{"formula": "perovskite KNiF3", "sg": "Pm-3m", "expt.": "shear modulus 45.6 GPa (VRH average of elastic constants of Rousseau et al.), Poisson's ratio 0.273 (perovskite, 298 K, Hill average of measured single-crystal constants, ultrasonic pulse)", "xc": "vdW-DF-cx", "G_iso [GPa]": 43.3, "Young's modulus of a randomly oriented polycrystal [GPa]": 111, "isotropic Poisson's ratio": 0.276, "elastic constant C11 [GPa]": 159, "elastic constant C12 [GPa]": 44.0, "elastic constant C13 [GPa]": 44.0}
{"formula": "hexagonal InGaO3", "case": "at the r²SCAN equilibrium geometry", "expt.": "InGaO3 (β-Ga2O3 type, C2/m): band gap 3.3 eV (approximate)", "xc": "DD-RSH-CAM with spin-orbit coupling", "calculated bandgap [eV]": 4.48}
{"formula": "antimony telluride iodide (SbTeI)", "sg": "C2/m, #12", "expt.": "SbTeI (phase not stated): optical gap 1.25 eV (along c, light polarised E parallel to c)", "xc": "vdW-DF2", "calculated bandgap [eV]": 0.86}
{"formula": "Ta", "sg": "Im-3m", "expt.": "shear modulus 69 GPa (annealed), Young's modulus 185 GPa (bcc, 293 K), Poisson's ratio 0.35 (annealed), C11 267 GPa (bcc), C12 154.5 GPa (bcc, 298 K)", "xc": "revPBE", "G_iso [GPa]": 63.6, "Young's modulus of a randomly oriented polycrystal [GPa]": 172, "isotropic Poisson's ratio": 0.350, "elastic constant C11 [GPa]": 257, "elastic constant C12 [GPa]": 158, "elastic constant C13 [GPa]": 158}